First-principles data

compound & symmetry & system & method & remark & calculated energy gap [eV] & measured \\
\hline
β-InSe & P63/mmc & +1% uniaxial deformation along [0001] & DD-r2SCANH & - & 1.6 & unstrained InSe (P63/mmc): band gap = 1.27 eV (300 K, optical absorption) \\
NiCuSn & Imma & pressure: 4.5 GPa & AM05 & - & 0.0 & - \\
HgCd2Te3 & Cm & using the HgZn2Te3 cell parameters & HSE & - & 1.5 & - \\
CrAg3S4 & P-43m & - & HSE & - & 0.0 & - \\
CrTeBr & C2/m & - & HLE17 & - & 0.5 & - \\
K2NiCl4 & I4/mmm & - & GGA-PBEsol & - & 0.0 & - \\
Zn4O3S & I-42m & -1.6% uniaxial deformation along [110] & GLLB-SC & - & 2.1 & - \\
Ru2Ir9Co & P4/mmm & (001) biaxial strain, ε = -1.2% & r²SCAN & - & 0.0 & - \\
MnFePtPd & Imm2 & - & HSE & doubtful: it relaxed to a cell whose proportions differ from the given one's by over 8% & 0.0 & - \\
Au3Cu2 & R-3m & - & HSE & - & 0.0 & - \\
Mg3Pd4Al2 & P-3m1 & - & HSE12s+SOC & - & 0.0 & - \\
MgPbSSe & P-6m2 & -0.8% biaxial strain in the (0001) plane & HSE06@PBE & - & 1.1 & - \\
VCrRh10 & Imm2 & - & HSE & - & 0.0 & - \\
B6NP4As & P3m1 & - & HSE & - & 1.1 & - \\
La4Ge2SSe & Imma & 46% unlike-species pairs, Imma ordering & HSE & - & 0.0 & - \\
Na5AgAs2S8 & Pm & -0.75% uniaxial strain along [010] & HSE & - & 2.9 & - \\
Mo2Ti2S3Te5 & P3m1 & - & HSE & - & 0.0 & - \\
Cd2TaN3 & C2/m & +2.4% uniaxial deformation along [100] & M05 & - & 2.7 & - \\
Hf2Si & I4/mcm & +3% uniaxial deformation along [100] & MN12-SX & - & 0.0 & - \\
Fe3Sn & Pm-3n & - & GGA-PBEsol & - & 0.0 & - \\
KTlPb2Br6 & R3 & - & AM05 & - & 2.4 & - \\
CsCl-type RuSi & - & - & GW (G₀W₀@PBEsol) & - & 0.0 & RuSi (P213): band gap = 0.26 eV (electrical transport) \\
V2Mo5 & C2/m & - & OFR2 & - & 0.0 & - \\
V2WO8 & P1 & 50% unlike-species pairs, Cm ordering & r2SCANh & - & 1.6 & - \\
Y2PdMn3Al4 & P-4m2 & - & GGA-PBEsol & - & 0.0 & - \\
In3GaTeS3 & Pm & - & GGA-PBEsol & - & 0.7 & - \\
ZrTiFe2Ir2Al2 & P-4m2 & - & GGA-PBEsol & doubtful: the gap is so narrow that the bands may be crossed or inverted & 0.1 & - \\
GaBNP & C2/m & - & HSE03 & - & 1.9 & - \\
ScSb3Se4Te2 & Cm & - & r2SCAN+rVV10 & - & 0.7 & - \\
CS14 & R-3m & at 0.5 GPa & HSE06+D3 & - & 3.6 & - \\
double perovskite La2NiPtO6 & - & AFM, alternating (001) planes & GGA-PBEsol & - & 0.6 & - \\
SiGe5O12 & Cm & pressure: 4.5 GPa & HSE & - & 5.6 & - \\